Neutral Sb on the Fe site (Sb_Fe) in half-Heusler FeNbSb (24-atom supercell) was studied in DFT (PBEsol), where its average outward displacement of the defect's nearest neighbors equals 0.199 Å and its largest displacement of a host atom equals 0.238 Å.
Within DFT (LDA), an orthorhombic SbZn(0 1 0) slab (11.7 Å slab) is found to have an EA of 4.18 eV.
Within DFT (PBEsol), rhombohedral ordered Sc0.5In0.5N [R-3m, No. 166] is found to have a volume per atom of 11.8 Å^3/atom.
Within SevenNet-l3i5 (machine-learned potential), the (100) surface of TeO3 [Pnma] (7.9 Å film) is found to have a surface energy per unit area of 0.96 J/m².
Within PET-OMAD-S (machine-learned potential), a neutral Ru vacancy (V_Ru) (next to 1 Ge, 6 Ru and 6 Si) in rhombohedral ordered RuGe0.25Si0.75 [R3, No. 146] (32-atom supercell, elemental reference states) is found to have a defect formation energy of 1.30 eV.
a monoclinic ordered In0.4Ga0.2Al0.4P(0 1 0) slab [Cm, No. 8] (4.0 Å slab) was studied in PET-OMat-S (machine-learned potential), where its surface energy per unit area equals 0.57 J/m².
a tetragonal AgAlCo(1 0 0) slab [I4mm, No. 107] (8.7 Å slab) was studied in DFT (PBEsol), where its surface energy per unit area equals 1.94 J/m².
Ge substituting for Ga (Ge_Ga) (site 3 of 3) in trigonal Al3As5Ga3Sb [P3m1, No. 156] (Ge doping level: 11.1%) was studied in HSEsol, where its calculated energy of the lowest unoccupied state relative to the highest occupied state equals 0.000 eV.
a rhombohedral BiSe2Tl(11-20) slab [R-3m, No. 166] (6.5 Å slab) was studied in HSE03, where its EA equals 4.46 eV.
Within DFT (PBEsol), orthorhombic ordered AlP0.5As0.5 [Pmn21, No. 31] (remark: doubtful) is found to have a static dielectric constant ε_0 of 11.1.
Within WC, the (001) surface of W2Ag [Fmmm] (6.9 Å film) is found to have a work function of 5.44 eV.
A two-dimensional crystal of ordered HfSTe0.75Se0.25 was studied in DFT (PBEsol) (remark: doubtful), where its work function equals 4.83 eV.
Within PET-OMat-S+D3(BJ) (machine-learned potential), K2Na2H4Se3S [Cm] is found to have a shear sound speed (polycrystalline) of 1.518 km/s and a θ_D from elastic constants of 182.5 K.
Within hybrid DFT (HSE06), the (11-20) surface of 2H-ScCuO2 [P63/mmc] (8.1 Å film) is found to have an ionization potential of 4.91 eV.
Within EAM (force field), the (10-10) surface of PtAu [R-3m] (4.1 Å film) is found to have a surface energy per unit area of 1.60 J/m².
Within PBE+D3(BJ), a tetragonal SZn(0 0 1) slab [P42/mnm, No. 136] (7.6 Å slab) (remark: doubtful: it includes the strain energy of another functional's geometry) is found to have a surface energy per unit area of 0.68 J/m².
Within RPBE, Ni2InSb [Pmn21] is found to have a DOS within ~0.2 eV of E_F of 0.433 states/eV per atom.
monoclinic ordered In0.75Ga0.25S [Pm, No. 6] was studied in PET-OMat-S+D3(BJ) (machine-learned potential), where its formation enthalpy equals -0.62 eV/atom.
S substituting for O (S_O) (site 4 of 4) in monoclinic ordered Hf0.5Zr0.5O2 [Pc, No. 7] (site fraction 1/16) was studied in DFT (PBEsol), where its unit cell dimension a equals 5.143 Å, its b lattice parameter equals 5.305 Å, its unit cell dimension c equals 5.181 Å, its ⟨d_NN⟩ (dopant site, 3-fold coordination) equals 2.449 Å and its per-atom volume change ΔV/V_0 equals 1.489 %.
Within DFT (LDA), MgSn2Br6 [P-31m] is found to have a unit cell dimension a of 7.020 Å, a unit cell dimension c of 6.208 Å, a density of 4.646 g cm⁻³, a mean nearest-neighbor separation of 2.715 Å and a minimum atomic pair distance r_min of 2.654 Å.
A (11-20) thin film of CoFe (~9 Å thick) was studied in r²SCAN+rVV10 (remark: doubtful: a missing or small moment may come from starting with too little spin, or none), where its DOS within ~0.2 eV of E_F equals 2.265 states/eV per atom.
Within DFT (PBEsol), a tetragonal CaGe2Pd2(1 0 0) slab [I4/mmm, No. 139] (8.5 Å slab) is found to have a DOS within ~0.2 eV of E_F of 0.539 states/eV per atom.
Experiment gives SnS0.75Se0.25 (alloy, orthorhombic, Pnma) a smallest direct gap of 1.2 eV (film, UV-Vis transmission). A two-dimensional crystal of monoclinic ordered SnS0.75Se0.25 [Pm, No. 6] (thickness of 2 layers) was studied in HSE06@PBE, where its calculated direct gap E_g,dir equals 1.399 eV.
Within DFT (PBE), the (010) surface of GdScSi2 [Amm2] (12.5 Å film) is found to have a surface energy per unit area of 1.58 J/m².
Within hybrid DFT (HSE06), an orthorhombic AlIn2PSb2(0 1 0) slab [Imm2, No. 44] (4.4 Å slab) is found to have an ionization potential of 4.94 eV.
monoclinic ordered In0.5Al0.5As0.5P0.5 [Cm, No. 8] was studied in DFT (r2SCAN), where its effective mass of electrons equals 0.15 m_e.
a trigonal AlGa2N3(11-20) slab [P3m1, No. 156] (6.3 Å slab) was studied in DFT (PBEsol), where its ionization potential equals 5.83 eV.
The (010) surface of InAl3AsBi3 [Cm] (11.1 Å film) was studied in r²SCAN+rVV10 (remark: doubtful: it includes the strain energy of another functional's geometry), where its surface energy per unit area equals 0.51 J/m².
Within mBJ, a neutral Al interstitial (Al_i) in orthorhombic ordered In0.5Al0.5As0.5Sb0.5 [Pmm2, No. 25] (32-atom supercell) is found to have a calculated width of the largest electronic gap close to E_F of 0.242 eV and a calculated energy of the lowest unoccupied state relative to the highest occupied state of 0.000 eV.
Within PET-OMat-S (machine-learned potential), monoclinic ordered CsHgSbSe1.5S1.5 [Cm, No. 8] is found to have a formation enthalpy of -0.50 eV/atom.
Within DFT (LDA), a neutral Y vacancy in YNi2Ge2 [I4/mmm] (25-atom cell, from the pure elements) (remark: doubtful: it includes the strain energy of another functional's geometry) is found to have a defect formation energy of 4.80 eV.
Within DFT (PBEsol), tetragonal As2CaCoNi [I-4m2, No. 119] is found to have a formation enthalpy of -0.66 eV/atom.